With r2SCAN, we obtain for a (2 1 0) slab of CaMnSb3 in Pbcm a vacuum work function of 4.13 eV.

Calculations on Li6Mg3CrGe2O12 in Pm with r2SCAN+U, with HSE06's ε∞ yield a low-frequency dielectric constant of 6.3.

Calculations on LiBa2C3F in P4/mbm with HSE06 yield a calculated electronic band gap of 1.67 eV.

With r2SCAN, from the optical spectrum, we obtain for hexagonal C40 titanium disilicide an intraband plasma frequency of 5.02 eV. As measured, TiSi2 (Fddd) has a plasma energy of 4.2 eV (Drude fit to optical constants).

With HSE06, we obtain for Mg3Ga3N5 in P21/c a total magnetic moment per atom of 0.00 Bohr magnetons per atom.

With Boltzmann equation in PET-MAD, on a structure that the potential relaxed and DFT didn't, we obtain for AgGa2Si2As5 in C2 (temperature: 300, grain: 50) a mean lattice thermal conductivity κL at 300 K (BTE, machine learning potential) of 6.24 W m-1 K-1, a BTE-calculated κ_latt in the direction of easiest heat flow at 300 K (ML interatomic potential) of 6.70 W m-1 K-1, a min. principal κL (300 K, BTE, MLIP) of 5.84 W m-1 K-1, a κph anisotropy ratio (max/min, 300 K, MLFF + BTE) of 1.15, an isotropic average of κl at 300 K in the absence of isotopic disorder (MLFF-based Boltzmann transport calculation) of 6.28 W m-1 K-1 and an average phonon linewidth-to-frequency ratio at 300 K from the Boltzmann transport equation with a machine-learned interatomic potential of 0.94 %.

With r2SCAN, we obtain for MoPd3Pt3 in P63/m a mass density of 15.77 g cm⁻³, a formation energy with respect to competing phases of -9 meV atom⁻¹, a cohesive energy per atom of 5.20 eV per atom and a DOS at EF of 0.65 per eV per atom.

With r2SCAN, we obtain for YbMo6S8 in R-3 a heat of formation of -1.04 eV per atom.

With r2SCAN, we obtain for SrLaC4 in C2/m a variation of reflectance R with polarisation at 555 nm of 9 points.

With r2SCAN, we obtain for Zr2RuGe2 in C2/m a mass density of 7.98 g cm⁻³, a formation energy with respect to competing phases of 60 meV atom⁻¹, a cohesive energy per atom of 5.89 eV per atom and a DOS at EF of 0.36 per eV per atom.

With r2SCAN, we obtain for VSiO4 in Cmcm a maximum atomic magnetic moment μ_max of 0.78 Bohr magnetons, a magnetisation μ0M of 0.00 T and an energy by which FM order is favored over the best competing order of -3 meV per magnetic atom.

With r2SCAN, we obtain for BaCu2O in P4/nmm a mass density of 6.62 g cm⁻³, a formation energy with respect to competing phases of 245 meV atom⁻¹, a cohesive energy per atom of 4.30 eV per atom and a DOS at EF of 0.22 per eV per atom.

Calculations on Rh4Zn3Al in Im-3m with PBEsol yield a V/N of 13.1 A^3/atom.

With r2SCAN with the gap of HSE06, with independent particles, we obtain for LiScWMo2O8 in Cmc21 an optical constant k of the film at 633 nm of 0.00 and an index of refraction of the film at 633 nm of 2.75.

Calculations on Zr6PbTe in Pm-3 with r2SCAN yield an Allen-Dynes logarithmic average frequency ωln calculated with the r2SCAN functional of 10.9 meV, a clean-limit London penetration depth (r2SCAN) of 82 nm, a ξ0 (clean limit, r2SCAN) of 10 nm, a r2SCAN superconducting gap anisotropy on the Fermi surface of 31 % and an electron–phonon coupling constant times mean square phonon energy in r2SCAN of 255 meV².

With r2SCAN, we obtain for Sn17Ge2 in P1 a heat of formation of 0.13 eV per atom.